formula & symmetry & functional & result & experimental value \\
\hline
CuIn5S8 & P-42m, no. 111 & hybrid DFT (HSE06) & computed E_g^dir 1.54 eV & CuIn5S8 (alloy, Fd-3m): smallest direct gap 1.62 eV (300 K, photoresponse edge of a surface barrier) \\
MgGa2SnN4 & Pmn21, no. 31 & hybrid DFT (HSE06) & computed E_g^dir 2.46 eV & - \\
PbYCuS3 & Pnma, no. 62 & hybrid DFT (HSE06) & computed E_g^dir 2.49 eV & - \\
LiAgHgI4 & I-4, no. 82 & hybrid DFT (HSE06) & computed E_g^dir 2.64 eV; computed band gap with SOC 2.33 eV & - \\
La2OSe2 & P21/c, no. 14 & hybrid DFT (HSE06) & computed E_g^dir 3.01 eV & - \\
BaSe3 & P-421m, no. 113 & hybrid DFT (HSE06) & computed E_g^dir 1.99 eV; computed band gap with SOC 1.84 eV & smallest direct gap 1.7 eV (powder, optical absorption edge), band gap 1.6 eV (powder, optical absorption edge) \\
ferroelectric LiNbO3 & R3c & hybrid DFT (HSE06) & computed E_g^dir 5.10 eV; computed band gap with SOC 4.98 eV & smallest direct gap 3.9 eV (single crystal, 298 K, direct transition), optical gap 3.68 eV (direct, stoichiometric composition) \\
zircon-type ScAsO4 & I41/amd, no. 141 & hybrid DFT (HSE06) & computed E_g^dir 6.09 eV; mass density 4.42 g/cc; formation energy ΔE_cp relative to the most competing phases -114 meV/atom & - \\